Computed values

potassium scandium diphosphate (KScP2O7) in #160; HSE06; theoretical minimum direct energy gap: 6.53 eV
1T-Sc2CCl2 in P-3m1; r2SCAN+D4; conduction-band effective mass: 0.63 m₀
BaInAl3 in #107; r2SCAN; magnetic moment: 0.00 Bohr magnetons per atom
alpha-silver metavanadate; HSE06; theoretical minimum direct energy gap: 3.36 eV
RhTeCl in #12; HSE06; theoretical minimum direct energy gap: 1.93 eV [experiment: band gap 0.7 eV (295 K, transmission EELS excitation onset)]
NaCaInSb2 in #36; HSE06; E_f: -0.65 eV atom⁻¹
KNa2Nb3O9 in #158; r2SCAN+rVV10; ε(0): 46.6
NaBeF3 in P21; r2SCAN+rVV10 (remark: without LO-TO splitting); top zone-centre optical mode: 976 cm⁻¹
LiCuIn2S4 in #82; r2SCAN; volume: 21.9 Å³ per atom
ScAg2 in #139; r2SCAN; crystal density: 7.78 g/cm3; energy relative to competing phases: -55 meV/atom; density of states at the Fermi level: 0.37 per eV per atom
Li2SiS3 in #36; r2SCAN; electronic dielectric permittivity εel (r2SCAN meta-GGA): 4.06
ordered Rb0.5Li1.5O in #12; HSE06; theoretical band gap: 4.66 eV